| Crystal | Symmetry | System | Method | Remark | Result | lab value |
|---|---|---|---|---|---|---|
| trigonal ordered Sr0.5Ca0.5AgAs | P-3m1 | (11-20) slab, film 6.7 angstroms in thickness | HSE06 hybrid DFT | - | theoretical smallest direct gap 0.468 eV | - |
| orthorhombic KGaH2 | Cmcm | (001) slab, film 18.0 angstroms in thickness | HISS | doubtful: the gap is so narrow that the bands may be crossed or inverted | theoretical smallest direct gap 0.288 eV | - |
| monoclinic La2S3 | C2/m | (010) slab, film 18.9 angstroms in thickness | vdW-DF3-opt1 | - | theoretical smallest direct gap 2.181 eV | bulk La2S3 (γ, Th3P4-defect structure, I-43d): optical gap 2.9 eV |
| BaAs3 | P21/c | - | GGA-PBEsol | - | theoretical smallest direct gap 1.035 eV | - |
| orthorhombic BaPdS2 | Cmcm | - | r2SCAN+rVV10 | - | theoretical smallest direct gap 0.562 eV | - |
| tetragonal Ba2MgF6 | I4/mmm | (100) slab, film 4.0 angstroms in thickness | GGA-PBEsol | - | theoretical smallest direct gap 6.561 eV | - |
| orthorhombic Ca2MgSe3 | Immm | (100) slab, film 4.0 angstroms in thickness | r2SCAN+D3(BJ)-ATM | - | theoretical smallest direct gap 2.926 eV | - |
| monoclinic Sb6S4Te5 | Cm | freestanding sheet, 2-layer stack | HSE06+D3(BJ) | - | theoretical smallest direct gap 0.906 eV; hole mass (harmonic mean over directions) 0.638 m_e | - |
| rock-salt SrPo | - | (110) slab, film 11.9 angstroms in thickness | r2SCAN meta-GGA | - | theoretical smallest direct gap 1.456 eV | - |
| trigonal RbLiGeF6 | P312 | (11-20) slab, film 7.8 angstroms in thickness | r2SCAN meta-GGA | - | theoretical smallest direct gap 4.073 eV | - |
| MgZnSe2 | I-42d | - | HSE06 hybrid DFT | - | theoretical smallest direct gap 2.990 eV | - |
| orthorhombic PbCdSnTe3 | Imm2 | (100) slab, film 8.8 angstroms in thickness | HSEsol+SOC | - | theoretical smallest direct gap 1.114 eV | - |
| wolframite-type MgMoO4 | P2/c | (110) slab, film 3.6 angstroms in thickness | TASK | - | theoretical smallest direct gap 4.731 eV | MgMoO4 (C2/m): optical gap 4.97 eV (the energy at which the edge's Urbach tails converge, from 100 to 500 K, by optical absorption, on a single crystal) |
| tetragonal Rb2CdF4 | I4/mmm | (001) slab, film 20.7 angstroms in thickness | HSE06 hybrid DFT | - | theoretical smallest direct gap 6.658 eV | - |
| monoclinic ordered In0.375Ga0.625Se0.5S0.5 | Pm | freestanding sheet, 2-layer stack | rVV10 | - | theoretical smallest direct gap 1.108 eV | - |
| tetragonal CaSn2S3 | I4/mmm | - | optPBE-vdW | - | theoretical smallest direct gap 0.382 eV | - |
| Hg2SSe | I-42d | (110) surface, 12.7 Å film | HISS | - | theoretical smallest direct gap 1.349 eV | - |
| monoclinic HgSn3SbP | P21/m | (010) slab, film 4.0 angstroms in thickness | HSE06 hybrid DFT | - | theoretical smallest direct gap 0.494 eV | - |
| anatase TiO2 | - | (110) slab, film 4.0 angstroms in thickness | HSE06 hybrid DFT | - | theoretical smallest direct gap 3.443 eV | bulk TiO2 (anatase, I41/amd): smallest direct gap 3.5 eV |
| monoclinic Ba2SrB2O6 | C2/m | - | HSE06 hybrid DFT | - | theoretical smallest direct gap 5.301 eV | - |
| monoclinic Ca2Hf3O8 | C2/m | (110) slab, film 16.4 angstroms in thickness | HSE06 hybrid DFT | doubtful: the run may have ended in a false, metastable or unconverged electronic or spin state | theoretical smallest direct gap 5.453 eV | - |
| orthorhombic CdHg2S2Se | Cmc21 | (010) slab, film 7.3 angstroms in thickness | HSE06 hybrid DFT | - | theoretical smallest direct gap 1.767 eV | - |
| tetragonal Li6S2Se | I4/mmm | (101) slab, film 11.9 angstroms in thickness | HSE06 hybrid DFT | - | theoretical smallest direct gap 4.346 eV | - |
| rhombohedral Ge2AlTaO6 | R3 | freestanding sheet, 1 ML | HSE06 hybrid DFT | - | theoretical smallest direct gap 4.395 eV | - |